Calculated properties

trigonal Al8La3Sr [P3m1] by GGA-PBEsol → atomic volume 22.1 Å^3/atom
trigonal Hf3P4V [P3m1] by GGA-PBEsol (remark: doubtful) → largest atomic spin magnetic moment 0.134 μ_B
orthorhombic P2ScY2Zr [Immm], +0.8% biaxial strain in the (001) plane by r²SCAN (remark: without LO-TO splitting) → ω_max(Γ) 262 1/cm
Al2InGaNSb3 [Amm2] by GGA-PBEsol → atomic volume 27.0 Å^3/atom
tetragonal C3NRu4Ti4 [I4mm] by HSE → atomic volume 11.2 Å^3/atom
CaAu4P2 [R-3m] by r²SCAN → E_f -0.28 eV/atom
cubic Ge4Pd3PtTi4 [P-43m] by GGA-PBEsol (remark: doubtful) → low-frequency dielectric constant 25.7
tetragonal CuPbSr [I41md], on the lattice of SrCuGe by PET-MAD-S 1.6 (machine-learned potential) (remark: without LO-TO splitting) → ω_max(Γ) 257 1/cm
Na3MnH6 [R-3], -2.4% biaxial strain in the (11-20) plane by TASK → net spin moment 0.40 μB per atom
ScAgS2 [P3m1] by PET-OMat-S (machine-learned potential) → VRH shear modulus G 21.27 GPa, VRH-averaged elastic modulus E 57.81 GPa, second-order elastic constant C11 102.5 GPa, second-order elastic constant C12 45.04 GPa, second-order elastic constant C13 53.10 GPa, second-order elastic constant C33 108.2 GPa
monoclinic O6Sr2TiZr [C2/m] by HSE → calculated VBM–CBM gap 4.20 eV
tetragonal Ag2AuZn [I-4m2], on the lattice of AuCu2Zn by WC → mean density of states in a window of roughly ±0.2 eV centred on EF 0.246 states/eV per atom, avg. Fermi velocity vF 13.12 10⁵ m/s
orthorhombic BaF6Zr [Cmme] by LDA (remark: doubtful: it relaxed to a cell whose proportions differ from the given one's by over 8%) → atomic volume 13.9 Å^3/atom; vs experiment: volume 15.02 Å³/atom (293 K, diffraction)
tetragonal Br5Rb4Tl [I4] by GGA-PBEsol (remark: doubtful) → harmonic average of the effective mass of holes over crystal directions 1.099 m₀
C15 Cr2Ti, +3% biaxial strain in the (001) plane by HSEsol → lowest optical-branch frequency at the BZ center (negative for an imaginary mode) 230.6 1/cm
tetragonal Ba4C2CuNaO10 [I-42m], at 6 GPa by PBEsol+DMFT → largest long-lived d-shell local moment in the paramagnetic state 0.019 μ_B, maximum equal-time d-shell moment 0.812 μ_B
hexagonal Ga4SSe3 [P63mc] by rev-vdW-DF2 → harmonic average of the effective mass of holes over crystal directions 0.283 m₀
trigonal HgS2Zn [P3m1], on the lattice of ZnHgSe2 by HSE → calculated smallest direct gap 0.952 eV
Co4NiPd3Si4 [I-42m] by r²SCAN (remark: doubtful; without LO-TO splitting) → ω_max(Γ) 441 1/cm
chalcopyrite As2CdSn, +3% uniaxial strain along [110] by SG4 → strain energy per atom 4.606 meV/atom, stress along the uniaxial loading direction (positive for tension) 1.789 GPa
tetragonal CuInRu [P4/nmm] by HSE → atomic volume 15.1 Å^3/atom
cubic Co4GaHf3 [Im-3m] by GGA-PBEsol → atomic volume 14.2 Å^3/atom
BaMgAg2Al [I-4m2] by r²SCAN → ρ0λ along c 31.62 10⁻¹⁶ Ω m²
monoclinic F6SbTl [C2/m] by HSE → calculated VBM–CBM gap 5.37 eV
trigonal Hg3MgSe2Te2 [P3m1], at 8 GPa by r2SCANh+SOC (remark: doubtful: the gap is so narrow that the bands may be crossed or inverted) → calculated VBM–CBM gap 0.12 eV
cubic Co4NbSi4Ta3 [P-43m] by LDA → atomic volume 14.2 Å^3/atom
trigonal CSi3Sn4 [P3m1] by HSE → mean density of states in a window of roughly ±0.2 eV centred on EF 0.070 states/eV per atom, VRH shear modulus G 42.79 GPa, VRH-averaged elastic modulus E 107.1 GPa, second-order elastic constant C11 127.5 GPa, second-order elastic constant C12 46.96 GPa, second-order elastic constant C13 32.56 GPa
cubic BiHfNi [F-43m], -3% biaxial strain in the (110) plane by SevenNet-0 (machine-learned potential) → lowest optical-branch frequency at the BZ center (negative for an imaginary mode) 117.9 1/cm
Ti2CoGe [F-43m] by GGA-PBEsol (remark: without LO-TO splitting) → ω_max(Γ) 282 1/cm
orthorhombic GeSi4Sn3 [Cmm2], +4.5% biaxial strain in the (001) plane by r²SCAN → atomic volume 26.8 Å^3/atom
monoclinic FeNiPt8 [P2/m] by PET-OMat-S (machine-learned potential) → bulk modulus 210 GPa
cubic MgNbNiRu [F-43m] by HSE → calculated VBM–CBM gap 0.00 eV